DFT results

ZnO, (100) film, about 11 Å thick / HSEsol / calculated Eg: 2.58 eV
trigonal Pb3C2Ge (11-20) (P3m1), t_film = 4.0 Å / DFT-PBE / mean NN distance: 2.317 Å / slab thickness d between the centres of the outermost atoms: 3.364 Å / minimum interatomic distance: 2.207 Å
CaMgO4 (P21/c), neutral Mg vacancy, 24-atom cell / DFT-PBEsol / calculated widest DOS gap near the Fermi level EF: 3.218 eV / calculated HOMO-LUMO energy gap ΔEHL: 0.000 eV
HfGeO4 (I41/a), (101) surface, 8.8 Å film / HSE06@PBE / valence band maximum below the vacuum level: 7.53 eV
AlB2N3 (I-4m2), (100) surface, 8.1 Å film / SevenNet-0 (machine-learned potential) / surface energy: 1.56 J/m2
AlN (F-43m), Si substituting for N, 1 in 27 / PET-OMat-S (machine-learned potential) / substitution energy: 8.58 eV
rhombohedral ordered Hg0.5Zn0.5Te (11-20) (R3m), t_film = 6.8 Å / DFT-PBE / valence band maximum below the vacuum level: 5.13 eV
trigonal InAuNiSn (11-20) (P3m1), t_film = 8.3 Å / DFT-PBE / average DOS within approximately ±0.2 eV of the Fermi level: 0.569 states/eV per atom
orthorhombic CdHg2Te3 (010) (Imm2), t_film = 20.7 Å / Stillinger-Weber (force field) / surface energy: 0.42 J/m2
FeOCl-type ZrNBr, freestanding sheet, 2 monolayers / r2SCAN+D3(BJ) / orientationally averaged effective hole mass (harmonic average): 0.529 m0
alpha-WSi2, substitutional Mo impurity at the W site, doped at 1 in 9, biaxially strained by -2.4% in the (001) plane / DFT-PBE / substitution energy: -0.52 eV
YInN2 (I41/amd), (001) surface, 9.4 Å film / r2SCAN+rVV10 / valence band maximum below the vacuum level: 3.93 eV
zinc-blende InSb (110) (F-43m), t_film = 9.3 Å / DFT (r2SCAN) / electron affinity χ: 3.79 eV [observed: electron affinity 4.59 eV (single crystal, (110) face, photoelectric threshold minus gap)]
ScAlO3 (R3c), (11-20) surface, 5.1 Å film / RPBE (remark: doubtful: it includes the strain energy of another functional's geometry) / surface energy: 1.06 J/m2
hexagonal RuPt (P-6m2) / vdW-DF-cx (remark: doubtful: it includes the strain energy of another functional's geometry) / heat of formation: 0.13 eV atom⁻¹
monoclinic YNbSe4 (P2/m), freestanding sheet, 2 monolayers / DFT (r2SCAN) / WF: 5.92 eV
SnGe3 (P63mc), neutral Ge-on-Sn antisite, 32-atom cell, Sn-rich / DFT-PBE / defect formation energy: -0.14 eV
CuPt-ordered InGaAs2 (R3m), (11-20) surface, 4.2 Å film / DFT-PBE / calculated Eg: 1.52 eV [observed: Ga0.5In0.5As (alloy, F-43m): band gap 0.72 eV (polycrystal, 300 K, direct, n = 5e16 to 2.5e18 cm-3, photoconductivity)]
monoclinic ordered Ge0.5Si0.5O2 (Pc), neutral H interstitial defect, 24-atom simulation cell / DFT-PBEsol / total magnetic moment per cell: 1 μ_B
C54 TiSi2 (001), t_film = 10.6 Å / DFT (LDA) / WF: 3.92 eV [observed: TiSi2 (Fddd): work function 3.95 eV]
trigonal MgHg2S2Se (11-20) (P3m1), t_film = 6.4 Å / PBE+D4 / valence band maximum below the vacuum level: 5.79 eV
trigonal ZrTi2C3 (P-3m1), neutral Zr vacancy, 24-atom simulation cell / optB86b-vdW / average DOS within approximately ±0.4 eV of the Fermi level: 0.301 states/eV per atom
rock-salt GeC (Fm-3m), (001) surface, 6.5 Å film / DFT-PBEsol (remark: doubtful) / WF: 4.74 eV
cubic K3Sb (110) (Fm-3m), t_film = 8.7 Å / DFT (LDA) / valence band maximum below the vacuum level: 3.08 eV [observed: K3Sb (phase not stated): ionisation energy 2.6 eV (film, effective photoemission threshold of photocathode)]
AlPS3, freestanding sheet / DFT-PBEsol / mean NN distance: 2.241 Å / thickness excluding van der Waals radii: 2.891 Å / unit-cell parameter a: 6.045 Å / average distance from Al to its 6 nearest neighbors: 2.419 Å
Sb4Se3Te3 (Cm), sheet, 3 layers / HSE06@PBE (remark: doubtful) / valence band maximum below the vacuum level: 4.60 eV
rhombohedral Tl2O (R-3m), freestanding sheet, 4 monolayers / rVV10 / valence band maximum below the vacuum level: 4.78 eV
ordered BiSbSe0.5S0.5Te2, freestanding sheet / DFT-PBE / orientationally averaged effective hole mass (harmonic average): 0.468 m0 / enthalpy of mixing from the two-dimensional end members BiSbSeTe2 and BiSbSTe2 of the same structure type: 2.032 meV per atom
rhombohedral PbSiCS (R3m), freestanding sheet, 1-layer / HSEsol (remark: doubtful) / valence band maximum below the vacuum level: 4.92 eV
lonsdaleite-type Sn (0001), H-capped slab of thickness 11.6 Å / DFT-PBE / slab thickness between the outermost non-H nuclei: 8.543 Å / smallest separation between two non-hydrogen atoms: 2.857 Å
orthorhombic PbGe3O8 (Immm), neutral Ge vacancy (site 1 of 2), 24-atom simulation cell / DFT-PBEsol / mean outward displacement of first-shell atoms from the defect site: 0.128 Å / largest displacement magnitude among host-lattice atoms: 0.129 Å
Ge-I / GFN1-xTB (tight binding) / mean atomic volume: 24.4 Å³ per atom [observed: volume 22.64 Å³/atom (298 K, diffraction)]